Q: What does DFT (PBE) give for a (10-10)-oriented surface of hcp iridium (7.1 Å film)?
A: The WF is 5.40 eV.
In experiments on Ir (phase not stated), the work function is 5.4 eV (zero-temperature intercept of linear fit in T).

Task: estimate the r2SCAN meta-GGA result for a (001)-oriented surface of NaCl-type yttrium arsenide (11.7 Å film).
Answer: density of states N(E) averaged over approximately EF ± 0.2 eV 0.048 states/eV per atom

Q: What does DFT (PBE) give for a (010)-oriented surface of platinum nickel silicide PtNiSi2 (Pmc2_1) (17.6 Å film)?
A: The γ_surf is 1.97 J/m².

Q: What does DFT (PBE) give for a N_{C}⁰ center in Nb3CN2 (P-6m2) (24-atom cell)?
A: The density of states N(E) averaged over approximately EF ± 0.4 eV is 0.344 states/eV per atom.

Q: What does DFT (PBEsol) give for the strontium silver nickel arsenide SrAgNiAs2 (I-4m2) (under +2% of biaxial strain in the (001) plane)?
A: The lattice parameter a is 4.340 Å and the c-axis length is 10.34 Å.

Q: What does DFT-LDA give for a (10-10) slab of indium gallium aluminum arsenide InGaAlAs3 (about 7 Å thick (on the ordered crystal's own axes))?
A: The electron affinity is 4.15 eV.

Task: estimate the DFT (PBEsol) result for a V_{O}⁰ center in a sheet of thallous oxide (36-atom cell, O-rich) (remark: doubtful).
Answer: formation energy 2.11 eV

Task: estimate the DFT (PBE) result for a (11-20)-oriented surface of NiAgAl2 intermetallic (R3m) (5.7 Å film).
Answer: calculated bandgap 0.00 eV

Q: What does DFT (PBEsol) give for the lanthanum hafnium zirconium oxide La4Hf2ZrO12 (R-3)?
A: The calculated bandgap is 4.10 eV.

Q: What does r2SCAN+D3(BJ) give for a Se_{i}⁰ center in Cu2SeTe (Pmm2) (32-atom cell)?
A: The greatest distance moved by any host atom is 0.432 Å.

Q: What does r2SCAN meta-GGA give for TaNb4Ru5 (C2/m)?
A: The heat of formation is -0.35 eV atom⁻¹.

Task: estimate the PBE0@PBE result for a 2D form of AgP2BiSe6 (R-3) (3 layers) (remark: doubtful: the k-mesh, or the interpolation on it, may be too coarse).
Answer: calculated bandgap 2.71 eV
Experiment gives AgP2BiSe6 (R-3) a band gap of 1.6 eV (an indirect gap, at 20 K, by optical transmission, on a thin flake).